FeMn$_{2}$CoAl$_{2}$ in I4/mmm by MACE-MPA-0 (machine-learned potential) => transverse speed of sound in a polycrystal 3.485 km/s, elastic Debye temperature 501.7 K
Ge$_{7}$Si$_{3}$ in R3m by PBEsol => transverse speed of sound in a polycrystal 3.461 km/s, elastic Debye temperature 407.3 K
Sc$_{2}$SbAs in P4/mmm by PET-OMAD-S (machine-learned potential) => transverse speed of sound in a polycrystal 2.809 km/s, elastic Debye temperature 330.8 K
Li2SnGeSeS3 in Cm by PBEsol => transverse speed of sound in a polycrystal 1.932 km/s, elastic Debye temperature 231.4 K
Ni$_{3}$Cu$_{2}$Pt in C2/m by EAM (force field) => transverse speed of sound in a polycrystal 2.436 km/s, elastic Debye temperature 361.3 K
Rh$_{2}$AgCu$_{3}$ in P4/mmm by PBEsol => transverse speed of sound in a polycrystal 2.270 km/s, elastic Debye temperature 323.4 K
RbCl in P63/mmc by PBEsol => transverse speed of sound in a polycrystal 1.658 km/s, elastic Debye temperature 168.7 K [observed: RbCl (Fm-3m): Debye temperature 168.9 K (from elastic constants, ultrasonic elastic constants at low temperature); RbCl (rock salt, Fm-3m): transverse speed of sound 1.643 km/s (295 K, Hill average from single-crystal stiffnesses, ultrasonic pulse)]
SrCo2O3 in Cmmm by PBEsol => transverse speed of sound in a polycrystal 2.868 km/s, elastic Debye temperature 410.1 K